formula & symmetry & case & expt. & functional & remark & static relative permittivity \\
\hline
ScAgMgTe$_3$ & Cm & - & - & DFT (PBEsol) & - & 10.0 \\
Sr4BaO5 & I4/mmm & - & - & DFT (PBEsol) & - & 39.9 \\
CdPbSSe & P3m1 & - & - & DFT (PBEsol) & - & 20.9 \\
TiPbLa$_2$O$_6$ & R-3 & - & - & DFT (PBEsol) & - & 76.8 \\
V$_2$Mg$_3$O$_8$ & Cmce & +3.6% strain along [001], no Poisson relaxation & unstrained V2Mg3O8 (Cmce): static permittivity 9.59 (polycrystal, microwave measurement at 13.69 GHz) & DFT (PBEsol) & - & 10.3 \\
BiYRa$_2$O$_6$ & C2/m & - & - & r2SCAN meta-GGA & doubtful & 23.9 \\
Al$_2$AgCuS$_2$Se$_2$ & P1 & - & - & DFT (PBEsol) & doubtful & 9.3 \\
InGaAl4P6 & P3m1 & -3% biaxial strain in the (0001) plane & - & r2SCAN meta-GGA & - & 10.0 \\
SrBaB$_2$O$_5$ & P1 & - & - & r2SCAN meta-GGA & - & 7.9 \\
AgPF6 & Fm-3m & - & - & DFT (PBEsol) & - & 4.2 \\
Ta$_2$CdO$_6$ & Imm2 & - & - & DFT (PBEsol) & - & 106.9 \\
AgNaY$_2$Sr$_2$Se$_6$ & Amm2 & - & - & DFT (PBEsol) & - & 18.4 \\
LaSeF & P-6m2 & - & - & DFT-LDA & doubtful & 16.6 \\
BiYO$_3$ & R3c & - & - & DFT (PBEsol) & - & 42.8 \\
ZrHfLu$_2$N$_2$O$_4$ & C2 & - & - & r2SCAN+D3(BJ) & - & 35.9 \\
PbB2SnO6 & R-3 & +2% uniaxial strain along [0001] & - & DFT (PBEsol) & - & 15.5 \\
CdPb$_2$S$_2$Se & Cm & +1% (001) biaxial strain & - & DFT (PBEsol) & doubtful & 50.2 \\
BiCaO$_2$Cl & P2$_1$/m & - & - & r2SCAN+D3(BJ) & - & 12.3 \\
PbOsNbLi & F-43m & in the LiNbOsSn lattice & - & DFT (PBEsol) & - & 45.8 \\
Au$_2$K$_2$RbCsP$_2$ & Pm & - & - & DFT (PBEsol) & doubtful & 13.6 \\
monoclinic LuOF & - & - & - & r2SCAN+D4 & - & 9.7 \\
Zn$_3$BeSe$_2$Te$_2$ & Pmm2 & under an applied pressure of 3 GPa & - & DFT (PBEsol) & - & 10.1 \\
Au$_2$Rb$_5$CsBr$_4$ & C2/m & -0.5% (001) biaxial strain & - & r2SCAN+D4 & - & 5.1 \\
CuNaC$_2$ & P4/mmm & -1% [100] uniaxial strain & - & DFT (PBEsol) & doubtful & 7.0 \\
AlGa$_4$PAs$_4$ & R3m & - & - & DFT (PBEsol) & doubtful & 14.4 \\
AuCsF$_4$ & Immm & - & - & r2SCAN meta-GGA & - & 5.2 \\
BiRbSeTe & R3m & in the RbBiSTe lattice & - & r2SCAN meta-GGA & - & 29.7 \\
VCu$_3$S$_3$Se & R3m & - & - & r2SCAN meta-GGA & - & 7.4 \\
hexagonal perovskite Ta$_4$Ba$_5$O$_{15}$ & - & +3% (0001) biaxial strain & unstrained Ta4Ba5O15 (P-3m1): static permittivity 30 (ceramic, microwave frequency) & r2SCAN meta-GGA & - & 124.3 \\
Al$_2$GaIn$_3$P$_4$As$_2$ & Cm & - & - & r2SCAN meta-GGA & - & 11.9 \\
CaTeO$_4$ & P2/c & in the CaWO$_4$ lattice & - & r2SCAN+D3(BJ)-ATM & - & 10.2 \\
BeCd$_2$SeTe$_2$ & Imm2 & - & - & DFT (PBEsol) & doubtful & 12.0 \\